{"compound": "AlOCl", "space_group": "Pmmn", "system": "+2% uniaxial strain along [100], other dimensions held", "method": "PBE+D3", "E(ε) − E(0) [meV per atom]": 3.594, "uniaxial normal stress (compression negative) [GPa]": 3.738}
{"compound": "Cd5 S2 Se1 Te2", "space_group": "I-4m2, no. 119", "system": "+2.4% uniaxial strain along [001]", "method": "Stillinger-Weber (force field)", "average volume per atom [Å³/atom]": 29.1}
{"compound": "As1 Bi3 Ga2 In2", "space_group": "R3m, no. 160", "method": "MACE-MPA-0+D3(BJ) (machine-learned potential)", "average volume per atom [Å³/atom]": 32.3}
{"compound": "ordered In0.125Al0.875N", "space_group": "P3m1, no. 156", "method": "PBEsol", "cell parameter a [Å]": 3.159, "c [Å]": 20.45, "crystal density [g/cc]": 3.907, "mean nearest-neighbor separation [Å]": 1.905, "shortest bond length from In to its first coordination sphere [Å]": 2.055, "first-shell In bond distance (max.) [Å]": 2.190}
{"compound": "A15 Nb3Si", "system": "at 2 GPa", "method": "r2SCAN", "DOS within ~0.2 eV of EF [states/eV per atom]": 1.244}
{"compound": "Cs3BrI2", "space_group": "C2/m", "system": "+3% biaxial strain in the (010) plane", "method": "PBEsol", "first-shell Br bond distance (max.) [Å]": 3.997, "(010) out-of-plane strain [%]": -2.180}
{"compound": "Al2PSb", "space_group": "R3m", "system": "-2.4% biaxial strain in the (11-20) plane", "method": "r2SCAN+D3(BJ)", "computed lowest direct band-gap energy E_dir [eV]": 0.684}
{"compound": "ordered Si0.5Ge0.25Sn0.25", "space_group": "P3m1, no. 156", "system": "+1% biaxial strain in the (0001) plane", "method": "PBE", "(0001) out-of-plane strain [%]": -0.316}
{"compound": "Cd2 Pb1 S4 Sn1", "space_group": "Cmmm, no. 65", "method": "PET-OMAD-S (machine-learned potential)", "remark": "without LO-TO splitting", "highest-frequency Γ mode without LO–TO splitting [cm⁻¹]": 250}
{"compound": "As2 Bi1 O8 Sb1", "space_group": "Pm, no. 6", "system": "+3% uniaxial strain along [001]", "method": "PBE", "computed electronic band gap [eV]": 3.03}
{"compound": "Ba1 Hg1 Pb1", "space_group": "C2/m, no. 12", "method": "PBEsol", "average volume per atom [Å³/atom]": 31.9}
{"compound": "antifluorite potassium selenide", "space_group": "Fm-3m, no. 225", "method": "PBE", "remark": "without LO-TO splitting", "highest-frequency Γ mode without LO–TO splitting [cm⁻¹]": 118}
{"compound": "S1 Se1 W1", "system": "atomically thin sheet", "method": "PET-OMat-S (machine-learned potential)", "remark": "without LO-TO splitting", "highest-frequency Γ mode without LO–TO splitting [cm⁻¹]": 410}
{"compound": "Mn1 O1 Te1", "space_group": "Imm2, no. 44", "method": "PBE", "computed electronic band gap [eV]": 0.00}
{"compound": "F3 In4 N3", "space_group": "C2, no. 5", "method": "r2SCAN+D3(BJ)", "remark": "doubtful: it includes the strain energy of another functional's geometry", "E_form [eV per atom]": -1.10}
{"compound": "Ba1 Na2 S2", "space_group": "P-3m1, no. 164", "method": "PBEsol", "crystal density [g/cc]": 3.118, "mean nearest-neighbor separation [Å]": 2.874, "cell parameter a [Å]": 4.542, "c [Å]": 7.375, "average of the 4 shortest interatomic distances from the Na site [Å]": 2.810}
{"compound": "C2 Nb1 Si1", "space_group": "P3m1, no. 156", "method": "PBE", "average volume per atom [Å³/atom]": 12.4}
{"compound": "C4 Hf6 N3 Nb1", "space_group": "R3m, no. 160", "system": "-2% biaxial strain in the (11-20) plane", "method": "PET-OMAD-S (machine-learned potential)", "average volume per atom [Å³/atom]": 11.4}
{"compound": "cubic rubidium lead tribromide", "method": "GLLB-SC", "hole effective mass (harmonic mean over directions) [m_e]": 0.193}
{"compound": "Br2 K1 Tl1", "space_group": "P-3m1, no. 164", "method": "GW (G₀W₀@PBE)", "computed electronic band gap [eV]": 4.93}
{"compound": "wurtzite ZnO", "space_group": "P63mc", "system": "+0.5% uniaxial strain along [11-20]", "method": "PET-MAD-S 1.6 (machine-learned potential)", "softest optical mode frequency at q = 0 (negative if unstable) [cm⁻¹]": 92.90}
{"compound": "Al2 As1 Ga2 Sb3", "space_group": "R3m, no. 160", "system": "-1.5% biaxial strain in the (0001) plane", "method": "MACE-MPA-0 (machine-learned potential)", "average volume per atom [Å³/atom]": 27.8}
{"compound": "Ga1 In1 N1 Sb1", "space_group": "R3m, no. 160", "method": "PBEsol", "crystal density [g/cc]": 6.202, "mean nearest-neighbor separation [Å]": 2.182, "cell parameter a [Å]": 3.880, "c [Å]": 19.74, "average of the 4 shortest interatomic distances from the N site [Å]": 2.211}
{"compound": "MnP-type nickel monosilicide", "space_group": "Pnma, no. 62", "system": "+0.8% biaxial strain in the (001) plane", "observed": "unstrained NiSi (Pnma): volume = 12.10 Å³/atom (diffraction)", "method": "PBEsol", "average volume per atom [Å³/atom]": 11.9}
{"compound": "La4 Mn3 Ru1 Si4", "space_group": "Pmm2, no. 25", "method": "PW91", "magnetic moment per atom [μ_B/atom]": 0.47}
{"compound": "gallium(III) arsenide (GaAs)", "system": "-1% uniaxial strain along [111]", "observed": "unstrained GaAs (sphalerite, F-43m): band gap = 1.43 eV (at Γ)", "method": "HSE06@PBE", "computed electronic band gap [eV]": 1.25}
{"compound": "InGaP2", "space_group": "Pmn21", "system": "-0.75% biaxial strain in the (001) plane", "method": "r2SCAN", "E(ε) − E(0) [meV per atom]": 0.949, "average in-plane stress (σxx + σyy)/2 (tensile > 0) [GPa]": -0.900}
{"compound": "ordered Mg0.75Zn0.25O", "space_group": "R-3m, no. 166", "system": "-0.5% uniaxial strain along [11-20]", "method": "r2SCANh", "computed electronic band gap [eV]": 4.75}
{"compound": "TaSi3C2Ge2", "space_group": "P3m1", "method": "PBE", "remark": "doubtful: it includes the strain energy of another functional's geometry", "E_form [eV per atom]": 0.22}
{"compound": "Pt4 S5 Se1 Te2", "system": "atomically thin sheet", "method": "HSE03", "computed lowest direct band-gap energy E_dir [eV]": 1.408}
{"compound": "Hf3 N1 O4 Zr2", "space_group": "R3m, no. 160", "method": "vdW-DF", "DOS within ~0.2 eV of EF [states/eV per atom]": 0.434}
{"compound": "Au2 Br5 Cs2 F1", "space_group": "Fmm2, no. 42", "method": "PBE+D3", "electron band mass [m_e]": 0.27}